Q: What does DFT-LDA give for S3TiZr [R-3]?
A: The volume is 18.5 Å³/atom.

Task: estimate the r2SCAN+U result for Ba2CuTaO6 [Fm-3m].
Answer: volume 13.1 Å³/atom

Q: What does r²SCAN give for Au3GdO6 [R-3]?
A: The volume is 13.1 Å³/atom.

Q: What does GGA-PBEsol give for Al2B6Fe2Si [Cmmm]?
A: The volume is 8.4 Å³/atom.

Task: estimate the r²SCAN result for WMoO6 [P21/c] (no spin).
Answer: volume 13.3 Å³/atom

Q: What does r2SCAN+rVV10 give for ordered SiTe0.5S1.5 [P2_1]?
A: The volume is 26.6 Å³/atom.

Q: What does HSE give for BeN4Si2Zn [I-4]?
A: The volume is 9.3 Å³/atom.

Task: estimate the r2SCAN+rVV10 result for Ba7O6 [R-3].
Answer: volume 22.9 Å³/atom

Q: What does r²SCAN give for HgO6PbTi2 [R3]?
A: The volume is 11.9 Å³/atom.

Task: estimate the r2SCANh result for Be4HfN4 [P-3m1].
Answer: volume 8.5 Å³/atom

Task: estimate the GGA-PBEsol result for LiMgCoB6 [Pmma].
Answer: volume 8.2 Å³/atom

Task: estimate the HSE result for ordered Cd0.5Zn0.5Se [I-42d].
Answer: volume 25.9 Å³/atom

Q: What does r2SCAN+rVV10 give for AlSb3 [P3m1]?
A: The volume is 30.4 Å³/atom.

Q: What does r²SCAN give for AsPt6S11 [P2/m]?
A: The volume is 19.1 Å³/atom.

Task: estimate the r²SCAN result for Ba2CeMnO6 [Fm-3m].
Answer: volume 14.2 Å³/atom

Task: estimate the r²SCAN result for Li2V3Se4 [P-3m1].
Answer: volume 18.0 Å³/atom

Q: What does HSE give for Pb2TiO3(TeO3) [R3]?
A: The volume is 15.3 Å³/atom.

Q: What does BEEF-vdW give for BiNa3Nd [P4/nmm]?
A: The volume is 40.0 Å³/atom.

Q: What does r²SCAN give for In5Sb5Sn24 [F-43m]?
A: The volume is 40.6 Å³/atom.

In the lab, F2Mg (P42/mnm) shows a volume of 10.88 Å³/atom (diffraction).
Task: estimate the r²SCAN result for pyrite-type F2Mg.
Answer: volume 10.0 Å³/atom

Measurements on Se2Si (Ibam) find a volume of 28.28 Å³/atom (diffraction).
Q: What does HSE06+D3 give for Se2Si [Ibam]?
A: The volume is 26.3 Å³/atom.

Q: What does r²SCAN give for CGa3Ta5 [P6_3/mcm]?
A: The volume is 15.1 Å³/atom.

Q: What does r²SCAN give for Cs3TaNb2O6F6 [Pc]?
A: The volume is 16.9 Å³/atom.

Task: estimate the HSE result for AgRb2SbTe4 [I-42m].
Answer: volume 37.6 Å³/atom

Q: What does r²SCAN give for GaInNi2Ta2 [P-4m2]?
A: The volume is 16.5 Å³/atom.

Task: estimate the r²SCAN result for BaCu2LaO6 [Fm-3m].
Answer: volume 11.7 Å³/atom

Q: What does r²SCAN give for GeSiZr [Cmcm]?
A: The volume is 17.5 Å³/atom.

Q: What does r2SCAN+rVV10 give for Ge2K3LiMg2O8 [Pca2_1]?
A: The volume is 14.5 Å³/atom.

Q: What does r²SCAN give for InNb5SbTi [Pmm2]?
A: The volume is 18.5 Å³/atom.

Q: What does r²SCAN give for CGaGeN [R3m]?
A: The volume is 11.7 Å³/atom.

Q: What does r²SCAN give for AsSn [P6_3/mmc]?
A: The volume is 24.2 Å³/atom.

Task: estimate the r²SCAN result for V2W [Fd-3m].
Answer: volume 14.1 Å³/atom